- Zr5Ni3 (P-4m2): hybrid DFT (HSE06) computed band gap 0.00 eV
- tetragonal In₅AgSb (I4mm), (1 0 0)-oriented surface, 4.9 Å thick: hybrid DFT (HSE06) (remark: doubtful: the cell's symmetry or starting geometry may have kept it from a lower structure) work function 4.04 eV
- rhombohedral Ni₄PdCo₂ (R-3m): MACE-MPA-0 (machine-learned potential) volume 11.7 Å³ per atom
- nine-layer rhombohedral RuBaO₃, Co-on-Ru substitution (CoRu) (site 1 of 2), 11.1% Co doping: DFT (PBEsol) density of states within about 0.4 eV of the Fermi level 0.587 states/eV per atom
- monoclinic ordered In₀.₅Ga₀.₅N (Pm), Sc-on-In substitution (ScIn) (site 2 of 3), 1 out of 6: hybrid DFT (HSE06) computed widest gap near the Fermi level 1.664 eV, computed gap between filled and empty levels 1.664 eV [lab value: In0.5Ga0.5N (alloy, wurtzite, P63mc): band gap 1.75 eV (film, 295 K, optical absorption)]
- triclinic Ag₄Te₁₁SI₄ (P1), two dopants in close proximity: hybrid DFT (HSE06) lattice constant a 10.39 Å, lattice constant b 10.14 Å, lattice constant c 16.23 Å, shortest distance between the two S atoms 2.057 Å
- RuZnSn4 (I4/mcm), neutral Sn vacancy, 24-atom cell: DFT (PBEsol) density of states within about 0.4 eV of the Fermi level 0.313 states/eV per atom
- tetragonal HgAg₂O₄ (I4₁/a), Cd-on-Ag substitution (CdAg), 1 out of 8: DSH (remark: doubtful) computed widest gap near the Fermi level 1.489 eV, computed gap between filled and empty levels 1.489 eV
- Ag3Al (C2/c), Pd substituting for Ag (next to 8 Ag and 4 Al), 1 in 24: DFT (r2SCAN) lattice constant a 10.02 Å, lattice constant b 5.642 Å, lattice constant c 5.069 Å, mean distance from the doped site to its 12 nearest neighbours 2.849 Å, change in volume per atom -0.612 %
- triclinic W₂TaZrC₄ (P-1): DFT (r2SCAN) volume 11.2 Å³ per atom
- Sc2GeTe4 (C2/m), Al substituting for Ge, 1 in 5: AM05 (remark: doubtful: it includes the strain energy of another functional's geometry) substitution energy -0.16 eV
- AgVF6 (C2/m), (100) surface, 7.8 Å film: HSEsol+SOC electron affinity 6.44 eV
- α-Cr₂Ti, Ca-on-Cr substitution (CaCr), 1 out of 16: PET-OMat-S (machine-learned potential) substitution energy 4.87 eV
- orthorhombic BiGaSr (Pnma), (0 1 0)-oriented surface, 9.7 Å thick: rev-vdW-DF2 (remark: doubtful: it includes the strain energy of another functional's geometry) surface energy 0.67 J/m²
- Ga4Se3S (Pmn21), neutral H interstitial, 32-atom cell, from the pure elements: r²SCAN+D3(BJ) defect formation energy 1.72 eV
- Ga2Al3N3P2 (R3m), Si substituting for P (next to 1 Al and 3 Ga), 1 in 8: DFT-LDA density of states within about 0.4 eV of the Fermi level 0.115 states/eV per atom